ScCu2 in I4/mmm | DFT (PBEsol) | ΔHf: -0.26 eV/atom
cubic ZrBaO₃, with r2SCAN cell and atomic positions | HLE17 | theoretical band gap: 3.62 eV; vs experiment: band gap = 5.02 eV (powder, diffuse reflectance)
LiH in Fm3̄m | DFT (PBE) (remark: of the electrons alone, at long wavelengths) | optical index n: 2.09 | optical birefringence: 0.000; vs experiment: refractive index = 1.9847 (at 589.2 nm, 298 K, prism refraction)
TlAsSe2 in P21/c | BLYP (remark: it relaxed far from the starting structure) | ΔHf: -0.28 eV/atom
CdSiO₃ in P2₁/c | DFT (PBE) | unit-cell edge length a: 7.071 Å | lattice parameter b: 7.359 Å | lattice constant c: 15.314 Å | beta: 95.23 degrees; vs experiment: a = 6.946, b = 7.256, c = 15.07 Å (on the paper's own axes)
garnet-type Al₂Co₃Si₃O₁₂ | DFT (r2SCAN) | elastic stiffness c33: 318 GPa | elastic stiffness c44: 92.2 GPa | elastic stiffness c66: 92.2 GPa
TaCaO₂N in Pmc2₁ | optB86b-vdW | theoretical direct gap Eg^dir: 1.69 eV; vs experiment: TaCaO2N (Pnma): optical gap = 2.48 eV (powder, 298 K, approximate absorption onset, UV-Vis reflectance)
Al₂SrO₄ in P2₁ | r2SCANh | volume per atom: 13.6 A^3/atom; vs experiment: volume = 13.71 Å³/atom (diffraction)
rutile ZnF₂ in P4₂/mnm | PET-OMATPES (a learned potential that was trained on r2SCAN), at its own relaxed structure and not DFT's | ΔHf: -2.58 eV/atom; vs experiment: formation enthalpy = -764.4 kJ/mol (298 K, fluorine bomb calorimetry)
CsGeB₃O₇ in Pna2₁ | DFT (r2SCAN) | volume per atom: 13.8 A^3/atom; vs experiment: volume = 13.69 Å³/atom (293 K, diffraction)
alpha-MoO₃, using the r2SCAN-rVV10 relaxed structure | G0W0 from r2SCAN | theoretical band gap: 3.64 eV; vs experiment: band gap = 2.9 eV
Cd₄As₂I₃ in Pa3̄ | rev-vdW-DF2 | ΔHf: -0.34 eV/atom
PbF2 in Fm-3m | r2SCAN+D3 | volume per atom: 17.1 A^3/atom; vs experiment: volume = 17.46 Å³/atom (diffraction)
Mo₄Y₂O₁₅ in P2₁/c | r2SCAN+D3 (remark: D3 may have made this false) | volume per atom: 15.6 A^3/atom; vs experiment: volume = 15.79 Å³/atom (293 K, diffraction)
Ga₃Ce₃Ge₂O₁₀S₃ in P6̄2c | revPBE | theoretical band gap: 0.11 eV
MoAg₂O₄ in Fd3̄m, with r2SCAN cell and atomic positions | r2SCANh | theoretical direct gap Eg^dir: 3.30 eV; vs experiment: optical gap = 3.38 eV (the highest of five samples, the lowest being 3.30 eV, at an unstated temperature, by diffuse reflectance, on a powder)